formula, space group, case, experimental value, theory, remark, result
dissociation of adsorbed SiClI2 into adsorbed SiClI and I on Ni/Si-terminated NiSi(010) (b < a < c setting), -, -, -, harmonic transition-state theory on optB88-vdW//rev-vdW-DF2, "the same calculation in rev-vdW-DF2 missed its lab check on barriers; the barrier may be too low, as DFT didn't follow the whole path", "log10 of the forward rate constant in s⁻¹ (200 °C) 11.5; log10 of the forward rate constant in s⁻¹ (300 °C) 11.7; log10 of the forward rate constant in s⁻¹ (400 °C) 11.8; log10 of the backward rate constant in s⁻¹ (300 °C, per site at unit coverages) 4.3"
"fluorinated monoclinic ZrO2(001), with 7.5 bridging F per nm², after replacing 0.9 O per nm² by 2 F each", -, 1.07 nm² cell, -, RPBE//r2SCAN+rVV10, "a rebuilt layer, which a real surface needn't reach", shift of the vacuum level from the unmodified surface (against the potential deep in the slab) 0.28 eV
zircon (ZrSiO4), -, "Al–F defect pair (Al_Si–F_O), charge -1, spin 1/2, about Cs symmetry", -, PBEsol on HSE06 geometries, -, net spin on all the Al atoms 0.00 electrons; net spin on all the F atoms 0.03 electrons; net spin on all the O atoms 0.17 electrons; net spin on all the Si atoms 0.03 electrons; net spin on all the Zr atoms 0.77 electrons
sphalerite ZnSe, -, "interstitial Fe atom, charge +1, 3 unpaired electrons, no free-carrier scattering, 1e20 defects/cm³", -, r2SCAN + T-matrix and Boltzmann transport, this method missed its lab check on dopants that give free carriers; the defect's scattering is probably a little low; leaves out scattering by the defect's spin or reorientation, mean phonon-defect scattering rate from the force-constant change alone (0.5 THz) 0.063 ns⁻¹; mean phonon-defect scattering rate from the force-constant change alone (1 THz) 1.9 ns⁻¹; mean phonon-defect scattering rate from the force-constant change alone (1.5 THz) 26 ns⁻¹; mean phonon-defect scattering rate from the force-constant change alone (2 THz) 44 ns⁻¹; mean phonon-defect scattering rate from the force-constant change alone (3 THz) 41 ns⁻¹
fluorinated (001)-oriented m-HfO2 slab with 7.6 bridge-bonded F atoms per nm², -, "Cl atom (bonded to Ti; Cl-Ti 2.17 Å) of intact adsorbed TiCl4, coverage 0.95 per nm²", -, HSE06 ΔSCF on r2SCAN+rVV10 geometries, "its lab check passed, but had no case like this; one of several forms of this termination; the surface is metastable, as it has a lower form", "core-level Cl 2p3/2 binding energy (from the vacuum level of the adsorbate-free surface, calibrated to one measured line) 204.86 eV"
reaction Ti(N(CH3)2)2Cl2* → Ti(CH3NCH2)(N(CH3)2)Cl2* + H* on Si-terminated C49-TiSi2(021) (axes a < c < b), -, -, -, optB88-vdW//rev-vdW-DF2, this method puts whole depositions too far uphill, reaction energy (each species adsorbed separately) -0.19 eV
reaction W(CH3)* → W* + CH3* on Si-terminated tetragonal WSi2(112) precovered with 4.8 CH per nm², -, 1.24 nm² cell, -, optB88-vdW//rev-vdW-DF2, "the same calculation in rev-vdW-DF2 missed its lab check on clean surfaces' barriers; the surface itself rearranges; only an estimate, as no saddle converged", "activation barrier from the adsorbed reactant 1.34 eV; energy of the transition state less that on the clean surface, both relative to the gas 0.84 eV"
otherwise clean InAs(110), -, "reaction Ga(CH3)2* → GaCH3* + CH3* (decomposition of an adsorbed fragment; the group's CH3 moves to a surface In atom that is bonded to its site, and its Ga atom bonds to a surface As atom that is two bonds from its site) at two bonded surface atoms (In-CH3 and As-Ga(CH3)2), 1.57 nm² cell", -, transition-state theory on rev-vdW-DF2//r2SCAN+rVV10, r2SCAN+rVV10 missed its lab check on barriers, log10 of the rate constant of crossing the barrier in s⁻¹ (400 °C) 5.6; log10 of the rate constant of crossing the barrier in s⁻¹ (550 °C) 7.0; log10 of the rate constant of crossing the barrier in s⁻¹ (700 °C) 7.9
CH2CH(CH2)O* → CH2CHCH2* + O* on Rh(100), -, -, -, r2SCAN+rVV10//rev-vdW-DF2, the same calculation in rev-vdW-DF2 missed its lab check, activation barrier from the adsorbed reactant 0.70 eV
diamond-cubic Ge, Fd-3m, "Ir on Ge's site, in its lowest form at each charge", -, DD-r2SCAN, -, "isotropic principal value of the elastic dipole (positive if it expands the crystal) (charge +1, Fermi level at the valence band top) -1.3 eV"
O vacancy with added H near the interface of amorphous SiO2 on monolayer MoS2, -, 1.8 Å into the amorphous SiO2 from interface 1, -, HISS, one site in one model; not checked against measurements, passivation reaction energy (negative if exothermic) exchanging atoms with H2 molecules (Fermi level at mid-gap of monolayer MoS2) -0.49 eV
normal spinel MgAl2O4, -, substitutional Sc on the Mg site, -, hybrid DFT (HSE06), this method missed its lab check on levels, emission width at 300 K (hole capture at charge 0) 0.81 eV
amorphous Ga-Zn mixed oxide with a molar Ga-to-Zn ratio of 2:1, -, "Ga atom (bonded to 5 O; 3.55 Å from the defect) at an O vacancy with one H 3.5 Å away (charge -1; as H on metal; the missing O was bonded to 2 Ga and 1 Zn; the metals nearest to the vacant site are Ga at 1.3 Å, Ga at 1.8 Å, Zn at 2.1 Å, Ga at 3.2 Å and Ga at 3.5 Å)", -, DFT (r2SCAN), such values missed their lab check; a learned potential made the glass; metals trap two of the electrons, quadrupole coupling C_Q of ⁷¹Ga -23.6 MHz; field-gradient asymmetry η 0.61
P-4m2 GaAlAs2 with 6.8×10²⁰ Be atoms/cm³ occupying 6.25% of the Al positions, -, "ordered alloy, periodic array of neutral dopants, at the undoped r2SCAN lattice, no spin-orbit coupling", -, HSE06 on r2SCAN geometries, not checked against measurements, "dopant scattering potential for holes (rms matrix element times cell volume, between states 0.55 Å⁻¹ apart and 0.21 eV from the band edge) 12 eV Å³"
amorphous Ga-Zn mixed oxide with a molar Ga-to-Zn ratio of 5:1, -, "O atom (bonded to 2 Ga and 1 Zn; 3.24 Å from the defect) at an O vacancy with one H 2.8 Å away (charge -1; as H on metal; the missing O was bonded to 3 Ga; the metals nearest to the vacant site are Ga at 1.5 Å, Ga at 1.6 Å, Ga at 2.3 Å, Ga at 2.9 Å and Ga at 3.1 Å)", -, HSE06 on r2SCAN geometries, such values missed their lab check; a learned potential made the glass; metals trap two of the electrons, quadrupole coupling C_Q of ¹⁷O 4.70 MHz
amorphous Ga2O3 (a-Ga2O3), -, "Ga atom (bonded to 5 O; 3.53 Å from the defect) at an O vacancy with one H 3.0 Å away (charge -1; as H on metal; the missing O was bonded to 3 Ga; the metals nearest to the vacant site are Ga at 1.0 Å, Ga at 1.8 Å, Ga at 2.5 Å, Ga at 3.0 Å and Ga at 3.2 Å)", -, DFT (r2SCAN), such values missed their lab check; a learned potential made the glass; metals trap two of the electrons; includes a lasting rearrangement of the glass, quadrupole coupling C_Q of ⁷¹Ga 19.8 MHz; field-gradient asymmetry η 0.06
β-Si3N4, -, "interstitial Rh atom, charge 0, spin 1/2, about C1 symmetry, nucleus: N with 3 Si at 1.75 to 1.76 Å and 1 Rh at 2.41 Å, 2.41 Å from the atom with the most spin", -, hybrid DFT (HSE06), -, principal ¹⁴N hyperfine value (smallest in size) 14.1 MHz; principal ¹⁴N hyperfine value (middle in size) 14.3 MHz; principal ¹⁴N hyperfine value (largest in size) 23.9 MHz; core-polarization part of the isotropic ¹⁴N hyperfine coupling -2.69 MHz
C2H3O2⁻ binding to [Pb(C2H3O2)(H2O)3]⁺ in water to give [Pb(C2H3O2)2(H2O)] with release of 2 H2O, -, "ligand, in any protonation state: acetate", -, ωB97M-V/SMD//B3LYP-D4 with no outer waters, this method missed its lab check; the method's mean absolute error on like measurements is 9.3 log units, log10 of the binding constant at 25 °C 7.1; standard Gibbs energy of reaction at 25 °C -40.7 kJ/mol
gas-phase addition WOF4 + SiH3N(CH3)2 → W(N(CH3)2)(SiH3O)F4, -, -, -, transition-state theory with Eckart tunneling on PBE0-D3(BJ)//ωB97X-D3(BJ), not checked against measurements; may be far slower at low pressure, "log10 of the rate constant in cm³ molecule⁻¹ s⁻¹ (100 °C, high-pressure limit) -19.5; log10 of the rate constant in cm³ molecule⁻¹ s⁻¹ (200 °C, high-pressure limit) -18.8; log10 of the rate constant in cm³ molecule⁻¹ s⁻¹ (300 °C, high-pressure limit) -18.3; log10 of the rate constant in cm³ molecule⁻¹ s⁻¹ (400 °C, high-pressure limit) -17.9"
BaF2, Fm-3m, "cleavage on the (100) plane, fluorite-type structure, a cut that shares one atomic plane's atoms between the two sides, with F outermost on both sides", -, DFT (r2SCAN), -, longitudinal elastic stiffness along the plane's normal 94 GPa
W, Im-3m, -, volume = 15.85 Å³/atom (diffraction), DFT (r2SCAN), -, volume 16.0 Å³/atom
amorphous phase of In-Ga-Zn-O with 5:1:3 cation stoichiometry, -, "O atom (bonded to 1 In, 1 Ga and 1 Zn; to 2 In, 1 Ga and 1 Zn without the defect; 2.83 Å from the defect) at interstitial H (charge -1; as a hydroxyl; nearest metals Zn at 2.3 Å, In at 2.6 Å, Ga at 2.8 Å, In at 2.9 Å and Zn at 3.0 Å)", -, HSE06 on r2SCAN geometries, "such values missed their lab check; a learned potential made the glass; it may ionize in a larger cell; metals trap two of the electrons, and in HSE06 such forms are almost never as stable as charge +1", quadrupole coupling C_Q of ¹⁷O 5.45 MHz
WF6(ads) on diamond(111) with one C–H bond per topmost C atom, -, "coverage 1.14 per nm², intact", -, RPBE-D3//r2SCAN+rVV10, "not checked against measurements; the gap nearly closes, so it's sensitive to the cell and method", adsorption energy (negative if bound) -0.49 eV
gaseous SbH2(NiPr2), -, name: (diisopropylamido)dihydridoantimony, -, ωB97M-V//ωB97X-D3(BJ), not checked against measurements; the ion is at best metastable, adiabatic ionization energy 7.21 eV; adiabatic electron affinity -0.25 eV; anion vertical detachment energy 1.22 eV